Simulation summary

SnGe5Si2 [Amm2]
functional: r2SCAN+SOC
theoretical bandgap energy: 0.00 eV

Cs3F2Br [P-3m1]
functional: HSE06
theoretical bandgap energy: 5.42 eV

hafnium germanide (Hf$_2$Ge) [I4/mcm, tetragonal], under biaxial strain of -3% in the (001) plane, other dimensions fixed
functional: MN15-L
theoretical bandgap energy: 0.00 eV
measured: unstrained Hf2Ge (I4/mcm): band gap 0 eV (metallic, no gap)

rubidium palladium hydride (Rb$_2$PdH$_4$) [P4$_2$/mnm, tetragonal]
functional: optB86b-vdW
theoretical bandgap energy: 2.98 eV